Crystal & Symmetry & System & Theory & Remark & Result & experiment \\
\hline
TiSn3S8 & R-3m & Bi substituting for Sn, 1 in 6 & HSE & doubtful & calculated largest E$_{g}$ near the Fermi energy 0.640 eV; total magnetization of the cell 0.000 μB; highest spin magnetic moment among all atomic sites 0.000 μB & - \\
ZnPbS$_{2}$ & Cm, no. 8 & - & DFT-LDA & doubtful: it includes the strain energy of another functional's geometry & enthalpy of formation -0.52 eV/atom & - \\
ReMoS$_{4}$ & Cm, no. 8 & 2D form, 1 monolayer & DFT-LDA & doubtful: it includes the strain energy of another functional's geometry & enthalpy of formation -0.74 eV/atom & - \\
marcasite-type copper diselenide & - & (010) slab, 9.3 Å thick film & GGA-PBEsol & - & calculated VBM–CBM gap 0.00 eV & bulk CuSe2 (Pa-3): band gap = 0 eV (a metal, no gap) \\
BeSiCTe & R3m, no. 160 & 2D form, 1 monolayer & DFT-LDA & doubtful & work function Φ 5.03 eV & - \\
InGa7As8 & P1 & neutral Ga vacancy (site 7 of 7), 32-atom cell & PBEsol+D3 & doubtful & total magnetization of the cell 0.094 μB; highest spin magnetic moment among all atomic sites 0.018 μB & - \\
SnMg$_{2}$SiN$_{4}$ & I$\bar{4}$, no. 82 & neutral tin vacancy, 32-atom host supercell, chemical potentials taken from the elemental phases & r²SCAN & doubtful: it includes the strain energy of another functional's geometry & ΔE$_{f}$ 6.95 eV & - \\
wurtzite ZnTe & P63mc & (11-20) surface, 12.8 Å film & GGA-PBEsol & - & conduction band minimum below the vacuum level 3.37 eV & ZnTe (zincblende, F-43m): electron affinity = 3.53 eV \\
Sn$_{3}$ZrO$_{8}$ & I$\bar{4}$2m, no. 121 & - & r²SCAN & - & density 6.959 g/cm³; average nearest-neighbor distance 2.013 Å; lattice parameter a 5.048 Å; lattice constant c 10.77 Å; average distance from Zr to its 4 nearest neighbors 2.094 Å; average distance from Sn to its 4 nearest neighbors 2.013 Å & - \\
spinel magnesium thioaluminate & - & neutral aluminum-on-magnesium antisite defect, calculated in a cell of 28 atoms & PBE+D3(BJ) & - & calculated largest E$_{g}$ near the Fermi energy 2.326 eV; calculated energy gap between occupied and unoccupied states 0.000 eV & MgAl2S4 (Pnma): optical gap = 4.33 eV (at 13 K, by optical absorption, on a single crystal) \\
SnPbTeSe & P4/mmm, no. 123 & - & PET-OMat-S (machine-learned potential) & - & excess enthalpy over a mechanical mixture of P4/mmm PbSnTe$_{2}$ and P4/mmm PbSnSe$_{2}$ 37.85 meV per atom & - \\
ZrSSe & P$\bar{3}$m1, no. 164 & 2D form, 3 ML & r²SCAN+rVV10 & doubtful & conduction band minimum below the vacuum level 5.75 eV & - \\
ferroelectric lithium tantalate & - & (11$\bar{2}$0) slab, 10.4 Å thick film & r²SCAN+D3(BJ)-ATM & - & surface formation energy 1.58 J/m2 & - \\
Si$_{3}$C & P3m1, no. 156 & boron replacing carbon, 1 in every 9 substituted & GGA-PBEsol & - & energy of substitution -1.15 eV & - \\
GeSb$_{2}$Se$_{2}$Te$_{2}$ & R3m, no. 160 & - & DFT-LDA & - & calculated smallest valence-to-conduction band gap at the same k-point 0.402 eV & - \\
Hg4Se3S & P-43m & - & SevenNet-0 (machine-learned potential) & - & mean atomic volume 29.9 Å³/atom & - \\
Zn$_{2}$MgO$_{3}$ & P3m1, no. 156 & neutral zinc vacancy (site 2 of 2), +0.75% equibiaxial strain in (0001) ∥ cubic {111}, supercell size: 24 atoms, pure elemental reservoirs & WC & doubtful: it includes the strain energy of another functional's geometry & ΔE$_{f}$ 5.66 eV & - \\
rhombohedral aluminum carbide & - & (11$\bar{2}$0) slab, 8.4 Å thick film & r²SCAN & - & conduction band minimum below the vacuum level 3.69 eV & - \\
niobium-tin (Nb$_{3}$Sn) & - & film, in (111) orientation,, thickness of about 7 Å, with substitution of the outermost Sn by Ga & GGA-PBEsol & - & work function Φ 4.81 eV & - \\
In$_{2}$PN & P$\bar{4}$m2, no. 115 & neutral phosphorus vacancy, calculated in a cell of 32 atoms & HSEsol & doubtful: the moment doesn't fit the electron count, so bands are partly filled on this k-mesh & calculated energy gap between occupied and unoccupied states 0.000 eV; total magnetization of the cell 0.503 μB; highest spin magnetic moment among all atomic sites 0.032 μB & - \\
molybdenum monocarbide (MoC) & P6$_{3}$/mmc, no. 194 & - & optB86b-vdW & - & DOS near E$_{F}$ (about ±0.4 eV) 0.356 states/eV per atom & - \\
rock-salt MgS & Fm-3m & (001) surface, 10.4 Å film & RPBE+D3 & - & ionization potential (IP) 5.50 eV & - \\
ReW$_{3}$ & Immm, no. 71 & (010) slab, 6.6 Å thick film & GGA-PBEsol & - & work function Φ 4.93 eV & - \\
ordered Hf$_{0.5}$Ti$_{0.5}$C & Pmmn, no. 59 & molybdenum replacing titanium, 1 in every 8 substituted & GGA-PBE & - & DOS near E$_{F}$ (about ±0.4 eV) 0.226 states/eV per atom & - \\